Q: What does DFT-HSE06 give for NbHfAlO6 (space group P4_2nm)?
A: The length of lattice vector a is 4.657 Å, the c-axis lattice parameter is 9.113 Å, the mass density is 6.628 g/cc, the nearest-neighbor distance averaged over all atoms is 1.941 Å and the shortest interatomic distance d_min is 1.905 Å.

Q: What does r2SCAN+rVV10 give for Ni3Pt2Co (010) (space group Cm) (5.3 Å film) (remark: doubtful: the cells may differ in a second way, such as a distortion that only some of them made, so their differences needn't come from the stated change)?
A: The total magnetic moment per atom is 0.91 μB/atom.

Task: estimate the rMS-RPBEl result for I_S (site 1 of 5) in a sheet of Mo2TiS5Se (1 in 15) (remark: doubtful).
Answer: workfunction 5.31 eV

Task: estimate the BLYP result for a (100) film of NiS2 (about 9 Å thick).
Answer: computed band gap E_g 0.00 eV

Q: What does PET-OMAD-S (machine-learned potential) give for Ga2Sc3N5 (010) (space group Immm) (8.9 Å film)?
A: The surface formation energy is 1.02 J/m².

Q: What does r2SCAN+SOC give for Se_Te (next to 3 Ca and 3 Y) in Y2CaTe3 (space group P-3m1) (1 in 27)?
A: The density of electronic states g(E) within roughly 0.4 eV on either side of the Fermi level is 0.384 states/eV per atom.

Task: estimate the DFT-HSE06 result for InAgPd2Sc4 (10-10) (space group R-3m) (6.8 Å film).
Answer: workfunction 3.48 eV

Task: estimate the DFT-r2SCAN result for Al_Fe in FeB2O4 (space group C2/c) (1 in 4) (remark: not the ground state).
Answer: total spin magnetic moment of the cell 11 μB and maximum spin magnetic moment on a single atom 3.395 μB

Q: What does DFT-r2SCAN give for Pd2TeSe2S (100) (space group P2_1) (18.3 Å film)?
A: The density of electronic states g(E) within roughly 0.2 eV on either side of the Fermi level is 0.331 states/eV per atom.

Q: What does DFT-HSE06 give for γ-GaSe?
A: The computed largest energy gap near the Fermi level is 1.622 eV and the computed HOMO-LUMO energy gap ΔE_HL is 1.622 eV.
Experimentally, GaSe (R3m) has a band gap of 2.1 eV (Photoluminescence).

Q: What does N12 give for RhYSb (110) (space group F-43m) (6.9 Å film)?
A: The computed band gap E_g is 0.00 eV.

Q: What does DFT-r2SCAN give for Pb substituting for Ga in In2GaAlN4 (space group P-42m) (1 in 4)?
A: The length of lattice vector a is 4.745 Å, the c-axis lattice parameter is 4.801 Å, the average distance from the dopant site to its 4 nearest neighbors is 2.261 Å and the change in average atomic volume is 3.390 %.

Task: estimate the DFT-PBEsol result for Au2SrSiSe4 (space group I222) (remark: without LO-TO splitting).
Answer: highest Γ-point phonon frequency 403 1/cm

Task: estimate the DFT-PBEsol result for Cu3Al (space group P3m1).
Answer: cell volume per atom 12.2 A^3/atom

Task: estimate the r2SCAN+SOC result for Zn2AgLa (100) (space group Pnma) (10.5 Å film).
Answer: density of electronic states g(E) within roughly 0.2 eV on either side of the Fermi level 0.682 states/eV per atom

Task: estimate the r2SCAN+D3(BJ)+SOC result for neutral V_Ge in SnSi3C2Ge2 (space group C2) (32-atom cell, from the pure elements) (remark: doubtful: it includes the strain energy of another functional's geometry).
Answer: energy of formation 2.45 eV